Simulation summary

| Compound | Space group | Case | Theory | Remark | Result | measured |
|---|---|---|---|---|---|---|
| Hg6S3Se2Te | No. 160 | - | PBEsol+D3(BJ) | - | calculated Eg 0.00 eV | - |
| InAl4Sb4As | I-4 | - | PBEsol | - | lowest Γ-point phonon frequency excluding acoustic modes (imaginary reported as negative) 65.06 cm⁻¹ | - |
| Cu2HgSiS2Se2 | Fmm2 | - | r2SCAN | - | polycrystalline transverse sound velocity 2.165 km s⁻¹; Debye temperature ΘD from the average sound velocity 262.7 K | - |
| Pb2CdSnSe4 | No. 166 | - | PBEsol | - | C44 32.63 GPa; Poisson's ratio (Voigt–Reuss–Hill average) 0.314; longitudinal sound velocity vl (polycrystalline) 3.470 km s⁻¹; polycrystalline transverse sound velocity 1.807 km s⁻¹; Debye temperature ΘD from the average sound velocity 202.4 K | - |
| Al3Cu4 | I4/mmm | - | PBEsol | - | volume per atom 12.7 Å³/atom | - |
| HfZrTi2Cr2Ru2 | P-4m2 | - | PBEsol | - | mean density of states in a window of roughly ±0.2 eV centred on EF 1.011 states/eV per atom; spin polarization near the Fermi level -58.68 %; shear modulus (VRH average) 73.69 GPa; polycrystalline Young's modulus (Hill) 193.4 GPa; C11 266.5 GPa; C12 142.6 GPa | - |
| ordered Mg0.8Zn0.2S0.2Se0.8 | No. 1 | uniaxial ε_[001] = -3%, ε⊥ = 0 | BLYP | - | orientationally averaged effective hole mass (harmonic average) 0.543 m_0 | - |
| TiSn3Se8 | - | sheet, uniaxial strain εyy = -0.75%, y in-plane and ⊥ shortest lattice vector | HSE06 | - | in-plane lateral strain 0.173 % | - |
| Ba5BiPO2 | No. 8 | - | PBEsol | - | orientationally averaged effective hole mass (harmonic average) 0.931 m_0 | - |
| Zr4Ir2Co | No. 166 | +2% biaxial strain parallel to (0001) | PBEsol | - | a-axis length 4.626 Å; c-axis lattice parameter 21.55 Å; volumetric mass density 10.08 g/cm³; mean distance to the closest neighbouring atom 2.710 Å; shortest Ir–X distance (X in the first shell) 2.710 Å; maximum distance from Ir to its first-shell neighbors 2.837 Å | - |
| BaPbCoGe2 | No. 107 | - | SevenNet-l3i5 (machine-learned potential) | - | volume per atom 23.4 Å³/atom | - |
| Sr2ZnPSb | No. 36 | at 4 gigapascals | PBEsol+D3 | - | volume per atom 25.1 Å³/atom | - |
| ZrPt2Se6 | C2/m | - | HSE06 | - | calculated Eg 1.00 eV | - |
| RuNi2Cu2Al5 | No. 99 | - | PET-OMat-S (machine-learned potential) | - | B0 146 GPa | - |
| ordered In0.2Al0.8P0.4As0.6 | No. 119 | - | vdW-DF3-opt2 | - | E_f -0.50 eV/atom | - |
| CaCuSbTe3 | No. 11 | - | MACE-MPA-0 (machine-learned potential) | doubtful: it relaxed to a cell whose proportions differ from the given one's by over 8% | shear modulus (VRH average) 12.66 GPa; polycrystalline Young's modulus (Hill) 32.95 GPa; Poisson's ratio (Voigt–Reuss–Hill average) 0.301; longitudinal sound velocity vl (polycrystalline) 2.828 km s⁻¹; polycrystalline transverse sound velocity 1.510 km s⁻¹; Debye temperature ΘD from the average sound velocity 161.1 K | - |
| ordered Ga0.8Al0.2Sb | No. 8 | - | r2SCAN | - | shortest Ga–X distance (X in the first shell) 2.653 Å; maximum distance from Ga to its first-shell neighbors 2.662 Å | - |
| Mg2C3 (magnesium sesquicarbide) | No. 12 | - | LDA | - | volume per atom 10.7 Å³/atom | - |
| CaPd4In2Sn | No. 166 | - | HSE06 | - | calculated Eg 0.00 eV | - |
| ordered In0.8Al0.2P0.6As0.4 | No. 44 | - | PBE0 | - | calculated min. direct gap 1.779 eV | - |
| Ca2Rh3Pt | No. 166 | at 2.5 gigapascals | r2SCAN | - | relative volume change -1.686 % | - |
| NbMoN2 | No. 187 | - | PBEsol+DMFT | - | maximum long-time d-shell magnetic moment in the paramagnetic phase 0.078 Bohr magnetons; highest instantaneous on-site magnetic moment of the d electrons 1.677 Bohr magnetons; quasi-particle mass in units of the bare band mass 1.102 | - |
| In4AlPSb4 | R3m | - | HSE06 | - | mean density of states in a window of roughly ±0.2 eV centred on EF 0.026 states/eV per atom | - |
| C3Se8 | P-1 | at 0.5 GPa | Hartree-Fock | - | calculated Eg 7.43 eV | - |
| Sc6C3N2 | No. 166 | - | MACE-MPA-0 (machine-learned potential) | - | shear modulus (VRH average) 44.85 GPa; polycrystalline Young's modulus (Hill) 117.7 GPa; C11 206.3 GPa; C12 130.0 GPa; C13 74.77 GPa; C33 94.41 GPa | - |
| CoPd5C2 | No. 5 | - | MACE-MPA-0 (machine-learned potential) | - | lowest Γ-point phonon frequency excluding acoustic modes (imaginary reported as negative) 55.31 cm⁻¹ | - |
| Cr3Co | No. 223 | -0.8% [001] uniaxial strain | LDA | doubtful | volume per atom 10.5 Å³/atom | - |
| α-tin monoxide | - | shear strain of +2.4% between the [001] and [110] directions | r2SCAN | doubtful: the gap is so narrow that the bands may be crossed or inverted | calculated min. direct gap 2.246 eV | unstrained SnO (P4/nmm): smallest direct gap 2.27 eV |
| orthorhombic cadmium titanate | No. 62 | -1.6% [001] uniaxial strain | EV93 | - | calculated Eg 2.37 eV | unstrained CdTiO3 (Pnma): band gap 2.8 eV (powder, diffuse reflectance) |
| SiO2 (silica) | No. 1 | +1% [100] uniaxial strain | r2SCAN | - | volume per atom 17.2 Å³/atom | unstrained SiO2 (P1): volume 14.74 Å³/atom (diffraction) |
| Rh4NiCu5 | No. 156 | - | r2SCAN | - | volume per atom 12.6 Å³/atom | - |
| VMnIrRh | No. 47 | +4.5% biaxial strain parallel to (001) | v2-sregTM | doubtful | net magnetic moment μ 0.40 Bohr magnetons per atom | - |